Computed values

Q: What does r2SCAN give for As substituting for Se in Bi2S2Se (Immm) (11.1% As)?
A: The net spin moment of the cell is 0.998 μB and the largest spin moment on one atom is 0.405 μB.

Task: estimate the PBEsol result for a neutral Mg-on-Sn antisite in MgYSn2 (P4/mmm) (32-atom cell).
Answer: density of states within about 0.4 eV of the Fermi level 0.479 states/eV per atom

Task: estimate the PBEsol+SOC result for an Ag-for-In substitution in monoclinic indium orthoniobate (P2/c) (Ag doping level: 25%).
Answer: largest spin moment on one atom 0.696 μB and largest orbital moment on one atom, in size 0.111 μB

Q: What does r²SCAN+SOC give for the (110) surface of YScRhPt (P4mm) (11.7 Å film)?
A: The surface energy is 1.3 J/m².

Task: estimate the SCAN+rVV10 result for a neutral N monovacancy (site 6 of 8) in monoclinic ordered In0.5Ga0.125Al0.375N (Cm) (32-atom cell, chemical potentials of the pure elements) (remark: doubtful: it includes the strain energy of another functional's geometry).
Answer: formation energy 2.0 eV

Task: estimate the MACE-MPA-0 (machine-learned potential) result for MnCr2TeO8 (Cmmm) (remark: not the ground state).
Answer: bulk modulus 189 GPa

Q: What does LDA give for hexagonal Mg3Y3Zn2Al (P-62m)?
A: The density of states within about 0.2 eV of the Fermi level is 0.578 states/eV per atom.

Q: What does v2-sregTM give for a neutral In-on-Sc antisite in Sc2Ru3In (Cmmm) (24-atom cell)?
A: The density of states within about 0.4 eV of the Fermi level is 0.959 states/eV per atom.

Q: What does r2SCAN give for GaS (Pnnm)?
A: The calculated widest gap near the Fermi level is 2.128 eV and the calculated gap between filled and empty levels is 2.128 eV.
When GaS (P63/mmc) is measured, the band gap is 2.55 eV (derivative of transmittance and reflectance spectra).

Task: estimate the EAM (force field) result for monoclinic TaWCo3 (Cc) (remark: doubtful: it relaxed to a cell whose proportions differ from the given one's by over 8%).
Answer: shear modulus (Hill average) 79.26 GPa, Young's modulus (Hill average) 213.8 GPa, highest zone-centre vibration of the computed cell 339.3 cm⁻¹, energy of mixing from Ta2Co3 and W2Co3 in the Fdd2 structure -6.646 meV/atom, Poisson's ratio (Hill average) 0.349 and longitudinal speed of sound in a polycrystal 5.006 km/s

Q: What does r2SCAN give for a Ge-for-Si substitution (site 1 of 2) in beta-diplatinum silicide (Ge doping level: 5.56%) (remark: doubtful: the cells may differ in a second way, such as a distortion that only some of them made, so their differences needn't come from the stated change)?
A: The density of states within about 0.4 eV of the Fermi level is 0.187 states/eV per atom.

Q: What does vdW-DF-C09 give for a P-for-S substitution (site 1 of 2) in monoclinic La4PtSeS2 (P2/m) (on 1 of 8 sublattice sites)?
A: The density of states within about 0.4 eV of the Fermi level is 0.673 states/eV per atom.

Q: What does HSE06 give for monoclinic Al2SeSTe (Cc)?
A: The calculated band gap is 3.5 eV.

Task: estimate the CAM-B3LYP result for double perovskite La2MnNiO6 (P2_1/c).
Answer: calculated widest gap near the Fermi level 5.904 eV, calculated gap between filled and empty levels 5.904 eV and largest spin moment on one atom 2.782 μB
Measurements on La2MnNiO6 (P21/c) find a band gap of 1.4 eV. Measurements on La2MnNiO6 (double perovskite) find an ordered moment of 3 μB (ceramic, for Mn, neutron diffraction).

Task: estimate the PBEsol result for a (110)-oriented film of Y2ZnIn (roughly 10 angstroms thick).
Answer: lattice constant a 5.072 Å, lattice constant b 7.343 Å, mean distance to the nearest neighbour 3.074 Å and height between the outermost atoms 7.699 Å

Q: What does vdW-DF-cx give for a Hg-for-Ag substitution in tetragonal ordered Ag2S0.5Se0.5 (P4mm) (on 1 of 16 sublattice sites)?
A: The net spin moment of the cell is 0.925 μB and the largest spin moment on one atom is 0.153 μB.

Q: What does r²SCAN+D3(BJ) give for an Ir-for-Sb substitution (3-fold site) in stibnite antimony(III) sulfide (Pnma) (on 1 of 24 sublattice sites)?
A: The substitution energy is 0.8 eV.

Q: What does r²SCAN+SOC give for a hexagonal Sc6IrSb2(10-10) slab (P-62m) (19.8-Å-thick slab)?
A: The work function is 3.2 eV.

Q: What does r²SCAN+D3(BJ) give for a Si-for-Sn substitution in monoclinic SnSe5 (C2/m) (on 1 of 6 sublattice sites)?
A: The lattice constant a is 12.58 Å, the lattice constant b is 3.770 Å, the lattice constant c is 6.411 Å, the mean distance from the doped site to its 6 nearest neighbours is 2.482 Å and the change in volume per atom is -1.301 %.

Task: estimate the rVV10 result for HfSeH2 (R-3m) (remark: without LO-TO splitting).
Answer: highest zone-center phonon frequency 1292 cm⁻¹

Task: estimate the r2SCAN result for 4H-tin(IV) sulfide.
Answer: calculated widest gap near the Fermi level 1.591 eV and calculated gap between filled and empty levels 1.591 eV
In the lab, it shows a band gap of 2.22 eV (4-layer polytype, optical absorption).

Task: estimate the optB86b-vdW result for Pt2Sn3 (P63/mmc).
Answer: density of states within about 0.4 eV of the Fermi level 0.339 states/eV per atom

Task: estimate the HSE06 result for Sc substituting for Sn in Ca2SnO4 (Pbam) (1 in 4).
Answer: calculated widest gap near the Fermi level 3.849 eV, calculated gap between filled and empty levels 0.644 eV, net spin moment of the cell 1 μB and largest spin moment on one atom 0.350 μB
Measurements on undoped Ca2SnO4 (Pbam) find a band gap of 5.05 eV.

Task: estimate the SevenNet-l3i5 (machine-learned potential) result for As substituting for S (3-fold site) in Sb2S2Se (C2/m) (1 in 12) (remark: doubtful: it includes the strain energy of another functional's geometry).
Answer: substitution energy 0.9 eV

Task: estimate the PET-OMat-S (machine-learned potential) result for a rhombohedral Pb3Sn2STe4(11-20) slab (R3m) (6.7-Å-thick slab).
Answer: surface energy 0.3 J/m²

Q: What does PBEsol give for a rhombohedral Co3NiCu3(11-20) slab (R3m) (6.2-Å-thick slab)?
A: The surface energy is 2.4 J/m².

Q: What does GW (G₀W₀@PBEsol) give for rhombohedral CdBiO3 (R3)?
A: The calculated band gap is 1.7 eV.

Q: What does r²SCAN0 give for a Se-for-Te substitution in triclinic Ag2ZnSnS3Te (P1) (on 1 of 4 sublattice sites)?
A: The calculated widest gap near the Fermi level is 1.870 eV and the calculated gap between filled and empty levels is 1.870 eV.

Task: estimate the rVV10 result for triclinic ordered PtS0.4Se1.2Te0.4 (P1).
Answer: density of states within about 0.4 eV of the Fermi level 0.307 states/eV per atom

Q: What does PBEsol give for a NaCl-type neptunium monoarsenide(001) slab (14.3-Å-thick slab)?
A: The density of states within about 0.2 eV of the Fermi level is 3.696 states/eV per atom, the spin polarisation near the Fermi level is 94.03 % and the largest spin moment on one atom is 3.403 μB.

Q: What does PET-OMat-S (machine-learned potential) give for orthorhombic ordered Ga2S2Te0.75Se0.25 (Pmm2)?
A: The bulk modulus is 25 GPa.

Q: What does LDA give for As substituting for S (next to 4 Zn) in Cd2Zn3S5 (Cm) (1 in 15) (remark: doubtful)?
A: The calculated widest gap near the Fermi level is 1.172 eV.